Simulation summary

1. Si2GeC3 (space group Cm), Cm order with 33% unlike pairs: GFN1-xTB (tight binding) (remark: doubtful: it includes the strain energy of another functional's geometry) energy per atom referenced to the Cm-ordered phase with 50% unlike pairs 3.219 meV atom⁻¹
2. orthorhombic I5 K1 Na4 (space group Immm): PET-OMat-S (machine-learned potential) lowest optical phonon frequency at Γ (imaginary shown as negative) 27.97 1/cm
3. tetragonal Mo1 Ta5 W4 (space group P4/mmm), uniaxially strained by +1.5% along [110]: PBEsol N(E) within ~0.2 eV of E<sub>F</sub> 0.664 states/eV per atom, strain energy E<sub>s</sub> 2.396 meV atom⁻¹, σ<sub>uniaxial</sub> (tensile > 0) 3.273 GPa
4. CuV2O6 (space group Amm2): HSE06 ΔE<sub>f</sub> -2.00 eV/atom
5. YPt2Sn (space group P63/mmc): rMS-RPBEl N(E) within ~0.2 eV of E<sub>F</sub> 0.429 states/eV per atom
6. chalcopyrite magnesium silicon phosphide (space group I-42d): r2SCAN-L calculated smallest direct gap 1.606 eV [measured: band gap = 2.34 eV (chalcopyrite, UV-vis-NIR transmittance)]
7. Ag2InAsS4 (space group Ama2): PBEsol directional harmonic mean hole mass ⟨1/m<sub>h</sub>*⟩⁻¹ 0.564 m_e
8. rhombohedral Nb1 Ta1 Te4 (space group R3m): SCAN+rVV10 atomic volume 26.4 Å³/atom
9. Se1 Sn2 Te1, nanosheet: LDA electron affinity χ 3.96 eV
10. tetragonal Ag1 Br2 Cs1 (space group P4/nmm): HSE12s atomic volume 36.9 Å³/atom [measured: Ag1 Br2 Cs1 (Cmcm): volume = 33.86 Å³/atom (diffraction)]
11. orthorhombic Cr1 Pt6 W1 (space group Pmm2): PBEsol N(E) within ~0.4 eV of E<sub>F</sub> 0.947 states/eV per atom, highest spin magnetic moment among all atomic sites 2.431 μB
12. 4H-tin disulfide: LDA atomic volume 21.7 Å³/atom